* K2AlInSb2 in Cm: PET-MAD-S 1.6 (machine-learned potential) V/N 34.6 A^3/atom
* C12F8N4S2 in C2/m, under 3 GPa: MACE-MPA-0+D3(BJ) (machine-learned potential) V/N 11.9 A^3/atom
* Ti3Si5C8 in P3m1, ε_biax = -2% in the (11-20) plane: r²SCAN V/N 11.1 A^3/atom
* AlCuNiSc in P-3m1: PBEsol V/N 14.6 A^3/atom
* benzene chromium tricarbonyl (C9H6CrO3) in P2_1/m, under 1 GPa: HSE06+D3 V/N 10.4 A^3/atom; vs experiment: C9H6CrO3 (P21/m) at ambient pressure: volume = 11.10 Å³/atom (100 K, diffraction)
* In3GaAl2N6 in Cm: PBEsol V/N 12.9 A^3/atom
* Pt2MnSc in P4/mmm, ε_biax = -2.4% in the (001) plane: SevenNet-0 (machine-learned potential) V/N 16.1 A^3/atom
* CsRbK2Sr4Bi4 in I4mm: PET-OMAD-S+D3(BJ) (machine-learned potential) V/N 42.8 A^3/atom